DFT results

LuNbO4 (space group P2/c), +1.5% biaxial strain in the (001) plane / DFT-PBEsol / E_strain 4.015 meV/atom / average of the two in-plane principal stresses (tension taken as positive) 3.866 GPa
LuBi2O4Cl (space group P4/mmm), -1.5% biaxial strain in the (001) plane / PBEsol+D3 / volume 15 Å³/atom; vs experiment: unstrained LuBi2O4Cl (P4/mmm): volume 16.18 Å³/atom (diffraction)
NaCl-type CsCl / HSE06@PBE / computed band gap 6.1 eV; vs experiment: CsCl (Pm-3m): band gap 8.3 eV
Pb3S2Se (space group I4/mmm) / DFT-PBEsol (remark: doubtful: the gap is so narrow that the bands may be crossed or inverted) / computed band gap 0.1 eV
Ta3Mo2 (space group Fmmm, orthorhombic) / DFT-PBEsol / E_form -0.1 eV per atom
ordered Sn0.2Si0.8C (space group Imm2, orthorhombic) / GFN1-xTB (tight binding) / volume 12 Å³/atom
Sc2Fe5C4 (space group Pbam, orthorhombic) / DFT-PBE / E_form -0.1 eV per atom
ordered Ta1.5Nb0.5O5 (space group Pm, monoclinic), (100)-plane biaxial strain: +4.5% / PET-OMAD-S (machine-learned potential) / E_strain 71.46 meV/atom / average of the two in-plane principal stresses (tension taken as positive) 17.29 GPa
GeC3 (space group P-4m2, tetragonal) / DFT-PBE / volume 9 Å³/atom
AlN (space group F-43m, cubic), (111)-plane biaxial strain: -1% / DFT-r2SCAN / E_strain 3.487 meV/atom / average of the two in-plane principal stresses (tension taken as positive) -5.459 GPa
CuZn3O4 (space group Cm, monoclinic) / DFT (LDA) / magnetization M 0.1 μ_B/atom
ordered Ge0.25Si0.75O2 (space group P3m1, trigonal) / SCAN / computed band gap 5.5 eV
Ag3Bi (space group Pm-3m, cubic) / DFT-PBE / electronic density of states near the Fermi level (within about 0.2 eV) 0.294 states/eV per atom / average band velocity magnitude at E_F 11.01 10⁵ m/s
HfSnO4 (space group P21/m, monoclinic) / DFT-PBE (remark: doubtful: it includes the strain energy of another functional's geometry) / E_form -2.4 eV per atom
ordered Mg0.75Zn0.25Se0.25Te0.75 (space group R3m, rhombohedral) / DFT-PBE / electron effective mass m* 0.15 m_0
Pb3C2Ge (space group P3m1, trigonal) / DFT-PBEsol / E_form 1.1 eV per atom